Simulation summary

Mg3Hg3Zn2Se8 in Cmm2, #35; PBEsol; average volume per atom: 26 Å3/atom
Li3Sb (lithium antimonide) in P4/mmm, #123; LDA (remark: doubtful: it includes the strain energy of another functional's geometry); formation enthalpy: -0.5 eV/atom
NiCdTi2O6 in R3, #146; r2SCANh; maximum site-projected spin moment: 1.708 μB
ordered Si0.5Sn0.5 in P63mc, #186; r2SCAN; bulk modulus K: 63 GPa
ordered Ge0.125Si0.875 in R3m, #160, under biaxial strain of -2% in the (0001) plane; LDA; ΔE vs. the undeformed cell: 10.97 meV/atom; mean biaxial stress (tension positive): -4.549 GPa
wurtzite CdS in P63mc, +2% biaxial strain in the (10-10) plane, other dimensions held; PBEsol; lowest Γ-point phonon frequency excluding acoustic modes (imaginary reported as negative): 47.50 cm⁻¹
TiCrCSi in R3m, -4.5% uniaxial strain along [0001]; PBEsol; average volume per atom: 11 Å3/atom
Re3Co3Pt2 in P-6m2, #187, sheared by +0.75% between the [11-20] and [0001] axes; MACE-MPA-0 (machine-learned potential); ΔE vs. the undeformed cell: 0.228 meV/atom; shear stress σs: 0.727 GPa
FeHg13 in C2/m, #12; r2SCAN (remark: doubtful: it includes the strain energy of another functional's geometry); formation enthalpy: 0.1 eV/atom
TiCrO2Br2 in Pmm2, #25, using the TiCrO2Cl2 cell parameters; HSEsol; magnetization M: 0.7 μB per atom
ordered Ta0.5Nb0.5N in Cm, #8; HSE06; computed bandgap: 1.0 eV
Mn2NiNb2O8 in C2/c; PBE+U; magnetization M: 0.0 μB per atom
TiMoCoAl in Pmmm, -3% biaxial strain in the (010) plane; EAM (force field) (remark: doubtful: it relaxed to a cell whose proportions differ from the given one's by over 8%; without LO-TO splitting); highest-frequency Γ mode without LO–TO splitting: 352 cm⁻¹
patronite vanadium tetrasulfide; r2SCAN+D3(BJ); unit-cell parameter a: 12.66 Å; unit-cell edge length b: 10.39 Å; lattice constant c: 6.754 Å; ρ: 2.892 g/cm³; average nearest-neighbor distance: 2.087 Å; β (conventional cell): 112.1 degrees [experiment: b = 10.42 Å (structure refinement, on the paper's own axes), density 2.81 g/cm³ (patronite, measured specific gravity)]
ordered WS1.5Se0.5, ultrathin sheet, biaxially strained in plane by +1.5%; PBEsol (remark: doubtful); electron affinity χ: 3.8 eV
Nb3V2CN4 in Amm2, #38, under biaxial strain of +3% in the (010) plane; PBEsol; average volume per atom: 10 Å3/atom
Si2CGe in R3m, +4.5% biaxial strain in the (0001) plane; PBE; strain perpendicular to the (0001) plane: -1.430 %
rock-salt scandium nitride in Fm-3m, #225; r2SCAN; average volume per atom: 11 Å3/atom [experiment: volume 10.94 Å³/atom (diffraction)]
ordered In0.25Ga0.75As in Amm2, #38; r2SCAN; longest center-to-vertex distance in the As coordination polyhedron: 2.597 Å
Ni4GeSi3 in R3, +0.5% biaxial strain in the (0001) plane; PW91; computed bandgap: 0.0 eV
InBN2 in Cm, +1% uniaxial strain along [010]; LDA; ΔE vs. the undeformed cell: 1.678 meV/atom; stress along the uniaxial loading direction (positive for tension): 4.910 GPa
B2 MnZn in Pm-3m, #221, under biaxial strain of -2.4% in the (001) plane; PBE; ρ: 7.206 g/cm³; average nearest-neighbor distance: 2.624 Å; distance from zinc to the closest atom in its first coordination shell: 2.624 Å; longest center-to-vertex distance in the Zn coordination polyhedron: 2.624 Å; strain perpendicular to the (001) plane: 5.101 %
Ca2HfSnO6 in Amm2; MACE-MPA-0 (machine-learned potential); lowest Γ-point phonon frequency excluding acoustic modes (imaginary reported as negative): -151.7 cm⁻¹
Cd2Zn2S3Se in P3m1; Stillinger-Weber (force field); lowest Γ-point phonon frequency excluding acoustic modes (imaginary reported as negative): 59.96 cm⁻¹
edgarbaileyite (Hg6Si2O7), under biaxial strain of +2% in the (010) plane; HSE06@PBE; computed min. direct gap: 2.180 eV
Ni5Te8 in C2/m, #12; r2SCAN+rVV10 (remark: doubtful: it includes the strain energy of another functional's geometry); formation enthalpy: -0.2 eV/atom
Zn2SSe in P-4m2, -1.6% biaxial strain in the (001) plane; SevenNet-0+D3(BJ) (machine-learned potential); average volume per atom: 21 Å3/atom
In2GaAl2P5 in R3m, #160, [1-100] axis strained uniaxially by +3.6%; r2SCAN (remark: doubtful); static relative permittivity: 11
Bi (bismuth), ultrathin sheet; PET-OMat-S (machine-learned potential); average in-plane Young's modulus Y2D: 22.00 N/m
Y2Sc3N5 in Immm, #71; PBEsol; average volume per atom: 12 Å3/atom
HgZn7Se4S4 in Pm, #6, under biaxial strain of -1% in the (001) plane; PBE; CBM effective mass: 0.11 m₀
ordered Hf0.5Ti0.5S2 in P-3m1, #164; PBE+D3(BJ); bulk modulus K: 42 GPa